First-principles data

ordered CdGe0.5Si0.5N2 (I-4) (fixed Zn2GeSiN4 cell) was studied in r²SCAN+D3(BJ)-ATM, where its calculated bandgap equals 2.40 eV.

Within PET-OMat-S (machine-learned potential), Ca2PtInN (P4/mmm) is found to have an atomic volume of 20.9 A^3/atom.

Li2RaSiSe4 (I-42m) was studied in r²SCAN+SOC, where its directionally averaged hole effective mass (harmonic mean) equals 0.825 m_e.

Within r2SCAN, Rh4AgLi (Pmmm) ([010]–[001] shear strain: +3.6%) is found to have an average DOS within approximately ±0.2 eV of the Fermi level of 1.103 states/eV per atom, an energy difference ΔE with respect to the unstrained lattice of 5.174 meV per atom and a shear stress τ of 3.283 GPa.

Ba3HfTi2O9 (P-3m1) was studied in SevenNet-0 (machine-learned potential) (remark: without LO-TO splitting), where its highest phonon wavenumber at q = 0 (without LO–TO splitting) equals 741 cm-1.

Within LDA, Ba2NF (R-3m) (under an applied pressure of 4 GPa) is found to have a calculated bandgap of 0.56 eV.

Hf4TaNbC6 (C2/m) was studied in WC, where its average DOS within approximately ±0.4 eV of the Fermi level equals 0.249 states/eV per atom.

Nb2VRh (P4/mmm) (+3% biaxial strain in the (001) plane) was studied in PBEsol (remark: without LO-TO splitting), where its highest phonon wavenumber at q = 0 (without LO–TO splitting) equals 267 cm-1.

MgBiO3 (R3) was studied in MS0, where its atomic volume equals 12.7 A^3/atom.

Sn2PtSSe5 (P3m1) was studied in rVV10, where its elastic constant C44 equals 10.90 GPa and its Poisson's ratio ν_H in the Hill approximation equals 0.292.

Within r2SCAN, Si2Ge3C (Imm2) (at 5 GPa) is found to have an average DOS within approximately ±0.2 eV of the Fermi level of 0.026 states/eV per atom.

AlSiS (R-3m) (under an applied pressure of 4 GPa) was studied in PBE0, where its calculated minimum vertical band gap equals 3.162 eV.

NbSi4C5 (I-4) was studied in vdW-DF3-opt1, where its atomic volume equals 11.2 A^3/atom.

Cd2Mg3ZnO6 (P1) was studied in HSE06, where its E_form equals -1.93 eV per atom.

Co2Zn2Ge (P-3m1) was studied in SevenNet-0 (machine-learned potential), where its atomic volume equals 13.8 A^3/atom.

HfZr2GeO8 (I-42m) was studied in HSE06, where its atomic volume equals 10.9 A^3/atom.

AgMn2GaTe4 (I-42m) (fixed AgZn2GaTe4 cell) was studied in r2SCAN, where its maximum site-projected spin moment equals 4.491 Bohr magnetons.

Within DD-r²SCANH, RbKMgCl4 (I4mm) is found to have a calculated bandgap of 8.51 eV.

Within BEEF-vdW, PbZn3Se2Te2 (Pm) (remark: doubtful) is found to have a directionally averaged hole effective mass (harmonic mean) of 0.573 m_e.

Within rVV10, MgGa2Se4 (R-3m) is found to have an E_form of -0.75 eV per atom.

Au2CaSnS3Te (Cm) was studied in PBEsol, where its Debye temperature (elastic) equals 153.0 K.

Within SevenNet-l3i5 (machine-learned potential), ordered ZrTe0.75Se0.25 (I4mm) is found to have an E_form of -0.93 eV per atom.

Within OFR2, Ni2CuGa (P4/mmm) ([110]–[001] shear strain: +6.75%) is found to have an average DOS within approximately ±0.2 eV of the Fermi level of 0.339 states/eV per atom, an energy difference ΔE with respect to the unstrained lattice of 20.16 meV per atom and a shear stress τ of 8.418 GPa.

L12 TiRh3 (-3% strain applied along the [111] axis) was studied in r2SCAN, where its atomic volume equals 13.7 A^3/atom. In the lab, unstrained TiRh3 (Pm-3m) shows a volume of 13.96 Å³/atom (diffraction).

Ba3Ti2S6 (I4/mmm) was studied in PBEsol, where its unit cell dimension a equals 4.719 Å, its lattice constant c equals 24.25 Å, its density equals 4.304 g/cm3 and its mean NN distance equals 2.556 Å.

SbGa3NAs3 (Pm) was studied in PBEsol, where its average DOS within approximately ±0.2 eV of the Fermi level equals 0.152 states/eV per atom, its modulus of rigidity (Hill average) equals 25.49 GPa, its Young's modulus (Voigt–Reuss–Hill average) equals 67.12 GPa, its Poisson's ratio ν_H in the Hill approximation equals 0.317, its longitudinal wave speed c_L in a polycrystal equals 4.067 km/s and its transverse elastic wave velocity in the polycrystal equals 2.106 km/s.

YVO4 (P2/c) (on the lattice of InVO4) was studied in r²SCANh, where its calculated minimum vertical band gap equals 3.331 eV. In the lab, unstrained YVO4 (zircon, I41/amd) shows a band gap of 3.8 eV (single crystal, optical absorption and reflectance).

Within HSE06, Zr2CdC (P63/mmc) (fixed Zr2InC cell) is found to have a calculated bandgap of 0.00 eV.

Mg2Sc2Cu3Zn (P-4m2) (fixed Mg2Sc2Au3Zn cell) was studied in PBEsol, where its average DOS within approximately ±0.2 eV of the Fermi level equals 0.694 states/eV per atom.

Within PBE0, RbKNaP (F-43m) is found to have a calculated minimum vertical band gap of 2.201 eV.

ordered Cd0.5Hg0.5S (P-4m2) (under an applied pressure of 8 GPa) was studied in Stillinger-Weber (force field) (remark: without LO-TO splitting), where its highest phonon wavenumber at q = 0 (without LO–TO splitting) equals 412 cm-1.

Within r²SCAN+D4, Cs4KCuO2Se (P4/mmm) is found to have an E_form of -1.18 eV per atom.